rev-vdW-DF2 predicts that GaBiO (R-3m) has a volume of 18.5 Å³ per atom.
optB88-vdW gives Ru3Si2B2 (Cmmm, orthorhombic) a formation energy of -0.12 eV per atom.
rSCAN gives Al4PAs3 (Amm2) (on the lattice of Ga4PAs3) a mean electron effective mass of 0.31 electron masses.
r2SCAN gives BiF3 (P6_3/mmc, hexagonal) (7.5 GPa) a volume of 12.3 Å³ per atom. When BiF3 (Fm-3m) at ambient pressure is measured, the volume is 12.09 Å³/atom (295 K, diffraction).
HSE06 gives Al3Co6Y2B (P-6m2, hexagonal) (at the lattice parameters of Y2Ir6Al3B) a calculated band gap of 0.00 eV.
r2SCAN predicts that Ga4Ir2Mn (R-3m, rhombohedral) has a volume of 15.1 Å³ per atom.
r2SCAN gives AuGeSb (P213) (on the lattice of AuSnSb) a density of states within about 0.4 eV of the Fermi level of 0.441 states/eV per atom.
r2SCAN+D3(BJ) predicts that NbVO5 (P4/nmm, tetragonal) (uniaxially strained by +1.5% along [100], zero transverse strain) has a hole mass (harmonic mean over directions) of 2.304 m_e, an energy relative to the unstrained cell of 1.570 meV/atom and a uniaxial stress, positive in tension of 3.048 GPa.
optB88-vdW gives CIN (Pmmn, orthorhombic) a hole mass (harmonic mean over directions) of 1.082 m_e.
PBEsol gives BiScMg2O6 (R3, rhombohedral) a lowest optical phonon at the zone centre (negative if imaginary) of 188.0 cm⁻¹, a mean electronic relative permittivity of 4.912, a long-wavelength refractive index (mean over directions) of 2.216 and a birefringence (extraordinary less ordinary index) of -0.023.
r2SCAN gives 8H-ZnS (-2.4% (11-20) biaxial strain) a hole mass (harmonic mean over directions) of 0.446 m_e, an energy relative to the unstrained cell of 10.11 meV/atom and a mean in-plane stress, positive in tension of -3.291 GPa. Experiment gives unstrained ZnS (phase not stated) a hole mass of 0.59 m_e.
mBEEF predicts that Li2CaAg2As2 (R-3m) (+0.75% uniaxial strain along [0001]) has a density of states within about 0.2 eV of the Fermi level of 0.092 states/eV per atom, an energy relative to the unstrained cell of 0.348 meV/atom and a uniaxial stress, positive in tension of 0.669 GPa.
r2SCAN gives Zn2CaO3 (Pmmn, orthorhombic) a formation energy of -2.11 eV per atom.
r2SCAN predicts that Ti4Pb2O9F2 (C2/m, monoclinic) (+1% (010) biaxial strain) has a lattice constant a of 14.92 Å, a lattice constant b of 3.798 Å, a lattice constant c of 10.37 Å, a density of 6.089 g/cm³, a mean distance to the nearest neighbour of 1.996 Å and a shortest distance from O to its first shell of neighbours of 1.776 Å. When Ti4Pb2O9F2 (C2/m) is measured, a = 14.63, b = 3.83 Å (powder, synchrotron X-ray Rietveld refinement, on the paper's own axes).
PBEsol predicts that Fe3Se4 (P6_3/m, hexagonal) (at the lattice parameters of Ti3Se4) has a density of states within about 0.4 eV of the Fermi level of 1.046 states/eV per atom, a spin polarisation near the Fermi level of -30.72 % and a largest spin moment on one atom of 1.793 μB. In experiments on unstrained Fe3Se4 (monoclinic Cr3S4 type, C2/m), the ordered moment is 2.27 μB (powder, for Fe, 4.2 K, neutron diffraction).
HSE06 predicts that Al4AgCo2Ir (R-3m, rhombohedral) (remark: doubtful: the cells may be in different spin or electronic states, so their differences needn't come from the stated change) has a volume of 13.0 Å³ per atom.
HSE06 gives CsCl-type RhIn (Pm-3m) (+1.5% uniaxial strain along [111], other dimensions held) a density of states within about 0.2 eV of the Fermi level of 0.349 states/eV per atom and a mean Fermi velocity of 7.658 10⁵ m/s.
DD-PBE0 gives Yb2O2S (P-3m1, trigonal) (6 GPa) (remark: 4f levels left out) a calculated smallest direct gap of 4.624 eV.
HSE06 gives SiO2 (P6_322, hexagonal) a calculated band gap of 7.32 eV. Measurements on SiO2 (phase not stated) find a band gap of 9.0 eV (300 K).
MACE-MPA-0 (machine-learned potential) predicts that BiLaO3 (P-3m1, trigonal) has an elastic constant C11 of 173.2 GPa, an elastic constant C12 of 129.6 GPa, an elastic constant C13 of 81.35 GPa, an elastic constant C33 of 145.7 GPa and an elastic constant C44 of -4.90 GPa.
SCAN predicts that Al5Ni2Zr (I4/mmm, tetragonal) (remark: doubtful: it includes the strain energy of another functional's geometry) has a formation energy of -0.68 eV per atom.
GFN1-xTB (tight binding) predicts that InB3P4 (P3m1) has a lowest optical phonon at the zone centre (negative if imaginary) of 32.84 cm⁻¹.
HSE06 predicts that MnSrP (P4/nmm, tetragonal) (1.5 GPa) (remark: doubtful: the cell isn't fully relaxed) has a net magnetic moment of 1.29 μB per atom.
PET-OMAD-S (machine-learned potential) gives HgMg2BN3 (I4/mmm, tetragonal) a lowest optical phonon at the zone centre (negative if imaginary) of 52.46 cm⁻¹.